Simulation summary

[PBEsol] ZnIn2Se4 (space group P-42m), +1% biaxial strain in the (001) plane: volume per atom = 27 Å3/atom [measured: unstrained ZnIn2Se4 (I-4): volume 26.60 Å³/atom (diffraction)]
[r2SCAN] orthorhombic ordered In0.8Al0.2P (space group Imm2): volume per atom = 25 Å3/atom
[r2SCAN] tetragonal Sc2HfIn3 (space group P4/mmm): volume per atom = 22 Å3/atom
[rSCAN] ScTe (space group P-6m2): volume per atom = 26 Å3/atom [measured: ScTe (P63/mmc): volume 24.71 Å³/atom (293 K, diffraction)]